Computed values

Ca2GeS4 (space group No. 11), -1.2% uniaxial strain parallel to [001] by revPBE0 → theoretical bandgap 4.11 eV
SiBr4 (space group No. 15), at p = 8 GPa by revTPSS → hole conductivity effective mass (directional harmonic mean) 1.214 m_e
1T-HfSe2, [11-20], [1-100] shear strain component = +1.12% by EV93 → theoretical bandgap 0.67 eV [observed: unstrained HfSe2 (P-3m1): band gap 1.1 eV]
VIrSe4 (space group C2/m) by HSE06 → highest spin moment of any atom 1.216 μ_B
LiYbAg2P2 (space group No. 164) by LDA → atomic volume 16.1 A^3/atom
Al3Se2S (space group C2/m), Immm order by r2SCAN → electronic density of states near the Fermi level (within about 0.4 eV) 0.369 states/eV per atom
Zr2NbRh2 (space group Immm), on the lattice of Zr2NbCo2 by PBEsol → elastic-constant Debye temperature TD 308.6 K
KMg4As3 (space group No. 166), in the unit cell of KMg4Sb3 by WC (remark: doubtful: the gap is so narrow that the bands may be inverted) → hole conductivity effective mass (directional harmonic mean) 0.156 m_e
MgCdZn2O4 (space group No. 6) by PBEsol → min. optical phonon freq. at Γ (imag. as negative) 67.12 cm^-1
Rh2Pt2Cu3 (space group No. 12) by r2SCAN → mean bond length between the Rh site and its 12 nearest neighbours 2.667 Å
Ti3CrCN (space group No. 38), parallel spins by r2SCAN → electronic density of states near the Fermi level (within about 0.4 eV) 0.474 states/eV per atom, spin polarization P close to the Fermi level -3.32 %, highest spin moment of any atom 1.304 μ_B
Pd8Sn2Bi (space group No. 12), -0.8% uniaxial strain parallel to [100] by HSE06 → theoretical bandgap 0.00 eV